DFT results

When Al<sub>2</sub>Ge<sub>4</sub>O<sub>11</sub> (P-1) (-0.5% [010] uniaxial strain) is calculated with rev-vdW-DF2, the average electron effective mass is 0.43 mₑ.
When Cu<sub>3</sub>Cl<sub>2</sub>Br (Immm) is calculated with revPBE, the average electron effective mass is 0.24 mₑ.
We ran MS2 on Sc<sub>3</sub>YLu<sub>2</sub>O<sub>9</sub> (P3m1) ((0001) in-plane biaxial strain of +3%) and found that its average electron effective mass is 1.53 mₑ.
We ran DFT (PBEsol) on GeSiO4 (I-4) and found that its average electron effective mass is 0.55 mₑ.
When ordered Al<sub>0.5</sub>In<sub>0.5</sub>N (Cm) (+1.5% biaxial strain in (001), no Poisson relaxation) is calculated with DFT-LDA, the average electron effective mass is 0.16 mₑ.
When MgGe<sub>2</sub>HfO<sub>5</sub> (P3m1) is calculated with r2SCAN+rVV10, the average electron effective mass is 0.67 mₑ.
When Ge7SeTe6 (R3) (-1.2% biaxial strain in the (0001) plane) is calculated with DFT (PBEsol), the average electron effective mass is 0.12 mₑ.
We ran rSCAN on InAlAg<sub>2</sub>Te<sub>4</sub> (I-4) and found that its average electron effective mass is 0.10 mₑ.
We ran TPSS on Zn<sub>2</sub>Mg<sub>6</sub>Te<sub>7</sub>Se (Imm2) ((001) in-plane biaxial strain of -2.25%) (remark: doubtful: the result may have an error that comes from the set-up or the analysis) and found that its average electron effective mass is 0.56 mₑ.
We ran revPBE on ordered Na<sub>1.5</sub>Li<sub>1.5</sub>Sb (P3m1) (at the lattice parameters of Na<sub>3</sub>Li<sub>3</sub>As<sub>2</sub>) and found that its average electron effective mass is 0.35 mₑ.
We ran optB88-vdW on Ti<sub>2</sub>LaNaO<sub>6</sub> (I-42m) (at 4 GPa) (remark: doubtful) and found that its average electron effective mass is 0.70 mₑ.
We ran TASK on MoVTaO<sub>8</sub> (Cm) (at 10 GPa) and found that its average electron effective mass is 1.11 mₑ.
We ran DFT-LDA on Zr<sub>2</sub>GeSiO<sub>8</sub> (P-4m2) (+3% biaxial strain in (100), no Poisson relaxation) and found that its average electron effective mass is 1.05 mₑ.
When W2S3Te (Imm2) (+1% uniaxial strain along [100], other dimensions held) is calculated with rev-vdW-DF2 (remark: doubtful: the gap is so narrow that the bands may be inverted), the average electron effective mass is 0.42 mₑ.
We ran DFT (PBE) on Na2In2GeS6 (Cc) (+1.5% uniaxial strain along [100]) and found that its average electron effective mass is 0.29 mₑ.
We ran r2SCAN meta-GGA on ZnNaCO<sub>3</sub>F (P-6m2) (at 4 GPa) and found that its average electron effective mass is 0.45 mₑ.
When ordered Hf<sub>0.75</sub>Zr<sub>0.25</sub>O<sub>2</sub> (P-42m) ((001) in-plane biaxial strain of +0.5%) is calculated with PW91, the average electron effective mass is 0.87 mₑ.
When Bi<sub>2</sub>Mg<sub>2</sub>Ca (P-3m1) ((0001) in-plane biaxial strain of -0.5%) is calculated with DFT (PBEsol), the average electron effective mass is 0.04 mₑ.
Experimentally, SrTiO3 (Pm-3m) has an electron mass of 1.8 mₑ (roughly, a density-of-states mass, at light doping, below 9 K, from the electronic specific heat, on Nb-doped single crystals). When SrTiO3 (Pm-3m) (on the lattice of SrHfO3) is calculated with DFT (PBE) (remark: doubtful), the average electron effective mass is 0.68 mₑ.
We ran r2SCAN meta-GGA on In<sub>2</sub>Li<sub>2</sub>RbCs<sub>3</sub>I<sub>12</sub> (R3m) and found that its average electron effective mass is 0.48 mₑ.
In experiments on Si3N4 (amorphous), the electron mass is 0.5 m_e (film, approximate value). When alpha-Si<sub>3</sub>N<sub>4</sub> (sheared by +1.5% between the [1-100] and [0001] axes) is calculated with DFT (PBE), the average electron effective mass is 0.70 mₑ.
When Sn<sub>2</sub>Ba<sub>3</sub>As<sub>4</sub> (P2<sub>1</sub>/c) (uniaxial [001] strain of +3.6%, laterally clamped) is calculated with DFT (PBEsol) (remark: doubtful: the k-points may have missed a band edge, or a crossing of bands), the average electron effective mass is 0.59 mₑ.
When SnZnNa<sub>2</sub>O<sub>4</sub> (P-1) is calculated with DFT (PBEsol), the average electron effective mass is 0.29 mₑ.
When ordered WS<sub>0.75</sub>Se<sub>1.25</sub> (P3m1) (uniaxial [0001] strain of +2.25%, laterally clamped) is calculated with GFN1-xTB (tight binding) (remark: doubtful: it relaxed to a cell whose proportions differ from the given one's by over 8%), the average electron effective mass is 0.80 mₑ.
We ran PBE+D3(BJ) on Ga<sub>3</sub>LuO<sub>6</sub> (Cm) and found that its average electron effective mass is 0.26 mₑ.
When Zn<sub>3</sub>S<sub>2</sub>Se (P31m) is calculated with DFT (PBEsol), the average electron effective mass is 0.15 mₑ.
We ran optB88-vdW on ordered Ge<sub>1.5</sub>Si<sub>1.5</sub>N<sub>4</sub> (Pm) and found that its average electron effective mass is 0.40 mₑ.
When a 2D form of Sb<sub>2</sub>SeTe<sub>2</sub> (uniaxially strained by +0.75% along a shortest lattice vector) is calculated with r2SCAN meta-GGA, the average electron effective mass is 0.12 mₑ.
When Sr2ZrMnO6 (P4/mmm) is calculated with r2SCAN meta-GGA (remark: not the ground state; doubtful), the average electron effective mass is 0.26 mₑ.
We ran MS2 on Al<sub>2</sub>InScN<sub>4</sub> (P1) (67% unlike-species pairs, P1 ordering) and found that its average electron effective mass is 0.29 mₑ.
When MgZn4S3Se2 (R3m) is calculated with vdW-DF-cx, the average electron effective mass is 0.15 mₑ.
When AlGa<sub>2</sub>ScO<sub>6</sub> (Cm) (at 2.5 GPa) is calculated with DFT-LDA, the average electron effective mass is 0.34 mₑ.